Compound; Space group; System; Method; Remark; Result; experiment
Mo7WN8; C2/m; -; PET-OMat-S (machine-learned potential); -; volume 10 Å³/atom; -
cobalt (0001); P6/mmm; 6.4 Å film; PBEsol; -; surface energy 3.2 J/m2; Co (phase not stated): mean surface energy 2.282 J/m² (high temperature, printed temperature unit doubtful)
Y₃CuPd₃Ga₄; Imm2; -; PET-MAD-S 1.6 (machine-learned potential); -; "transverse speed of sound in a polycrystal 2.067 km/s; elastic Debye temperature 261.0 K"; -
Bi₂InS₄I; C2/m; Cl-on-S substitution (next to 1 Bi and 2 In), 1 in 24; r2SCAN; -; "lattice constant a 12.76 Å; lattice constant b 3.979 Å; lattice constant c 9.866 Å; mean distance from the doped site to its 3 nearest neighbours 2.929 Å; change in volume per atom 0.834 %"; -
PbSn₂SSe₂ (110); I4/mmm; 8.9 Å film; HSE06; -; calculated smallest direct gap 0.717 eV; -
Y2InSn2; P4/mbm; (100) surface, 7.7 Å film; r2SCAN; -; work function 3.5 eV; -
Ba₂AgCu; Pmc2₁; La-on-Ba substitution (next to 4 Ag and 3 Cu), 1 in 16; HSE06; doubtful: it includes the strain energy of another functional's geometry; substitution energy 0.2 eV; -
ThCr2Si2-type RbCo₂Se₂; I4/mmm; -; r2SCAN; -; "density of states within about 0.2 eV of the Fermi level 0.531 states/eV per atom; spin polarisation near the Fermi level -65.82 %; largest spin moment on one atom 2.231 μB"; ordered moment 0.59 μB (single crystal, for Co, SQUID-VSM magnetisation)
CdSn₃Te₄; Pm3̄m; -; MACE-MPA-0 (machine-learned potential); -; "transverse speed of sound in a polycrystal 1.746 km/s; elastic Debye temperature 182.7 K"; -
CdSn₃At₈; Pm; -; rVV10; -; volume 43 Å³/atom; -
AgGa₂Se₄; P4̄2m; Au-on-Ag substitution, 1 in 4; LDA; doubtful: it includes the strain energy of another functional's geometry; substitution energy 0.2 eV; -
InGa₅TeSe₅; -; two-dimensional (2D) nanosheet; r2SCAN; -; "lattice constant a 3.869 Å; lattice constant b 20.05 Å; height between the outermost atoms 5.131 Å"; -
Tl3AsS3; R3m; Sn substituting for As, under +1.6% of biaxial strain in the (0001) plane, 1 in 4; PBE0@PBE; doubtful; calculated widest gap near the Fermi level 0.951 eV; -
Ca₂PdCuAl₄ (010); Amm2; 6.2 Å film; HISS; -; calculated band gap 0.0 eV; -
YTiGe; I4/mmm; -; r2SCAN; -; net magnetic moment 0.6 μB/atom; -
L12 TaRh₃; -; -; HSE06; -; density of states within about 0.4 eV of the Fermi level 0.372 states/eV per atom; -
dimolybdenum carbide; P3̄1m; Cu-on-Mo substitution, 1 in 18; PBEsol; doubtful; substitution energy 1.5 eV; -
molybdenum diphosphide; Cmc2₁; -; PBEsol; -; "lattice constant a 3.124 Å; lattice constant b 11.14 Å; lattice constant c 4.951 Å"; a = 3.13, b = 11.12 Å (single crystal, single-crystal X-ray diffraction, on the paper's own axes)
CaAgRhH₆; F4̄3m; -; GW (G0W0 from PBEsol); -; "calculated widest gap near the Fermi level 3.526 eV; calculated gap between filled and empty levels 3.526 eV"; -
CrRu₃; P6̄m2; -; MS-PBEl; -; density of states within about 0.4 eV of the Fermi level 1.012 states/eV per atom; -
Zr₂VN₂ (110); C2/m; 8.2 Å film; r2SCAN+rVV10; -; density of states within about 0.2 eV of the Fermi level 0.597 states/eV per atom; -
Fe₃Sn (111); Pm3̄m; 4.3 Å film; PBEsol; -; "mean distance to the nearest neighbour 2.453 Å; distance between the film's outermost nuclei 3.022 Å; shortest distance between two atoms 2.362 Å"; -
Mg₄Nb₄FeRu₃Ni₄; P4̄3m; -; PET-OMat-S (machine-learned potential); -; "transverse speed of sound in a polycrystal 2.485 km/s; elastic Debye temperature 340.3 K"; -
ordered Sc₀.₂₅Ga₀.₅Al₀.₂₅N; Amm2; Se-on-N substitution (next to 1 Al, 2 Ga and 1 Sc), 1 in 16; MACE-MPA-0 (machine-learned potential); -; substitution energy 1.8 eV; -
Cu₂HfSe₃; P2₁/m; -; rVV10; -; volume 22 Å³/atom; -
CuSbTe; Pnma; Fe-on-Cu substitution, 1 in 8; r2SCAN+rVV10; doubtful: the moment doesn't fit the electron count, so bands are partly filled on this k-mesh; calculated gap between filled and empty levels 0.000 eV; -
Pd₅Ni (101); P4/mmm; 10.6 Å film; r2SCAN; -; "mean distance to the nearest neighbour 2.625 Å; distance between the film's outermost nuclei 9.691 Å; shortest distance between two atoms 2.521 Å"; -
Ga₄AlBP₆; P3m1; neutral Al-on-B antisite defect, 48-atom cell, from the pure elements; HSE06; doubtful: it includes the strain energy of another functional's geometry; formation energy -2.3 eV; -
Co₈Ga (001); I4/mmm; 3.5 Å film; HISS; doubtful: it includes the strain energy of another functional's geometry; surface energy 1.5 J/m2; -
Ge6SnSe8; R-3; sheet, 1 layer; rVV10; -; hole mass (harmonic mean over directions) 0.857 m_e; -
Mo₇CrN₈; P3m1; -; r2SCAN; -; "lattice constant a 5.706 Å; lattice constant c 5.576 Å"; -
InGaO₃ II; -; Rh-on-In substitution, 1 in 6; PBEsol; doubtful; calculated widest gap near the Fermi level 0.773 eV; undoped InGaO3 (β-Ga2O3 type, C2/m): band gap 3.3 eV (approximate)